Computed values

| compound | space group | case | experimental value | theory | V/N [Å³ per atom] |
|---|---|---|---|---|---|
| tetragonal Hf$_{5}$CoZn$_{4}$ | P4/mmm | - | - | HSE06 | 17 |
| cubic Rb$_{2}$ReCl$_{6}$ | Fm$\bar{3}$m | - | - | PBEsol | 27 |
| L21 NbCo$_{2}$Al | - | -1% uniaxial strain along [001] | - | PET-OMat-S (machine-learned potential) | 13 |
| monoclinic FePtSb$_{6}$ | C2/m | - | - | r2SCAN | 25 |
| monoclinic In$_{2}$HfSiO$_{7}$ | Cm | +0.8% uniaxial strain along [001] | - | PBEsol | 14 |
| Ge4Sn2STe5 | P3m1 | - | - | r2SCAN | 28 |
| rhombohedral Si$_{3}$H$_{12}$AlN | R3m | - | - | r2SCAN+rVV10 | 11 |
| orthorhombic Mn$_{3}$CoPtNi$_{7}$ | Pmm2 | - | - | r2SCAN | 12 |
| Se | R-3m | at 4 GPa | Se (P21/c) at ambient pressure: volume 29.25 Å³/atom (150 K, diffraction) | PBEsol+D3(BJ) | 21 |
| BaAgSbO4 | P-42c | - | - | LAK | 24 |
| trigonal AgCu$_{4}$S$_{4}$ | P$\bar{3}$m1 | - | - | r2SCAN | 17 |
| orthorhombic Sc$_{3}$Pt$_{2}$Ga | Immm | - | - | PBEsol | 18 |
| Sb2S3 | R-3c | - | Sb2S3 (Pnma): volume 24.36 Å³/atom (diffraction) | MACE-MPA-0 (machine-learned potential) | 28 |
| VP4 | C2/c | +0.5% biaxial strain in the (100) plane | - | PET-MAD-S 1.6 (machine-learned potential) | 16 |
| orthorhombic MnFeGe | Pmmn | at 6 GPa | - | PBEsol | 12 |
| orthorhombic TiW$_{4}$ | Fmmm | - | - | MACE-MPA-0 (machine-learned potential) | 16 |
| orthorhombic TaSiC$_{2}$ | Pmm2 | - | - | PBEsol | 11 |
| monoclinic CsCdTlP$_{2}$ | C2/m | - | - | PBEsol | 31 |
| rhombohedral CaSn$_{2}$Bi$_{2}$ | R$\bar{3}$m | -2% biaxial strain in the (10-10) plane | - | PET-OMAD-S (machine-learned potential) | 31 |
| trigonal CsYCdCl$_{6}$ | P312 | - | - | MACE-MPA-0 (machine-learned potential) | 37 |
| tetragonal Pd$_{5}$Cu$_{4}$ | I4/mmm | -2% biaxial strain in the (100) plane | - | HSE06 | 14 |
| orthorhombic CdSnAs$_{2}$ (cadmium tin arsenide) | Ama2 | - | - | r2SCAN | 29 |
| cubic PbNbF$_{6}$ | Fm$\bar{3}$m | - | - | PET-MAD-S 1.6 (machine-learned potential) | 22 |
| triclinic Mg$_{4}$CdHgS$_{6}$ | P1 | - | - | r2SCAN | 24 |